As measured, NaPO3 (P21/c) has a volume of 13.00 Å³/atom (diffraction). Within r²SCAN, NaPO3 (space group C2/c) is found to have a volume of 13.1 Å³ per atom. Sn(CO3)2 (space group P21/c) was studied in r²SCAN, where its density equals 3.90 g/cm³ and its cohesive energy equals 5.45 eV/atom. The (112) surface of Rb2ScAl9C2Se12 (space group P-4m2) was studied in r²SCAN, where its surface energy equals 0.68 J/m². NdLiS<sub>2</sub> (space group R-3m) was studied in r²SCAN+rVV10 (remark: 4f moments left out), where its net moment equals 0.00 μB per atom. Within r²SCAN, AlSi<sub>4</sub>C<sub>4</sub>N (space group Pmn2<sub>1</sub>) is found to have a shear modulus of 185 GPa and a Young's modulus of 435 GPa. beta-trilithium phosphate was studied in r²SCAN, where its net moment equals 0.00 μB per atom. TlNi2S2 (space group I4/mmm) was studied in r²SCAN, where its density equals 6.98 g/cm³, its energy above competing phases equals 58 meV/atom, its cohesive energy equals 3.83 eV/atom and its states at Fermi level equals 0.76 per eV per atom. The (112) face of AlPt<sub>9</sub>Co<sub>4</sub>Fe<sub>2</sub> (space group P4/mmm) was studied in r²SCAN, where its surface energy equals 2.10 J/m².